Calculated properties

Compound; Space group; System; Theory; Remark; Formation energy [eV per atom]; experimental value
Li4ZrPbO6; C2; -; DFT (r2SCAN); doubtful: it includes the strain energy of another functional's geometry; -2.31; -
CsKGeF₆; No. 156; -; DFT (PBEsol); -; -2.78; -
TiNb₃Mo₂C₃; No. 156; -; DFT (PBE); -; -0.46; -
MnSi₂; No. 140; -; DFT (r2SCAN); doubtful: it includes the strain energy of another functional's geometry; -0.04; -
TaSe2; C2/m; sheet, 1 layer; DFT (PBE); doubtful: it includes the strain energy of another functional's geometry; -0.81; -
Na₆ZnGa₂; No. 12; -; r2SCAN+D3(BJ); doubtful: it includes the strain energy of another functional's geometry; -0.04; -
wurtzite InSb; -; -; DFT (PBE); -; -0.12; InSb (zincblende, F-43m): formation enthalpy = -30.5 kJ/mol, or -0.158 eV/atom (300 K)
Fe₃CoNi₂Sn₆; No. 65; -; MACE-MPA-0 (machine-learned potential); -; -0.09; -
Zn₂SeS; No. 3; -; DFT (PBEsol); -; -0.59; -
HfZrGe₂O₈; No. 119; -; SevenNet-l3i5+D3(BJ) (machine-learned potential); -; -2.61; -
Pb₄SnS₅; No. 12; -; DFT (PBEsol); -; -0.53; -
TaS₂; No. 166; -; PBE+D3(BJ); -; -1.16; TaS2 (P63/mmc): formation enthalpy = -354 kJ/mol (powder, Kubaschewski's thermochemical tables)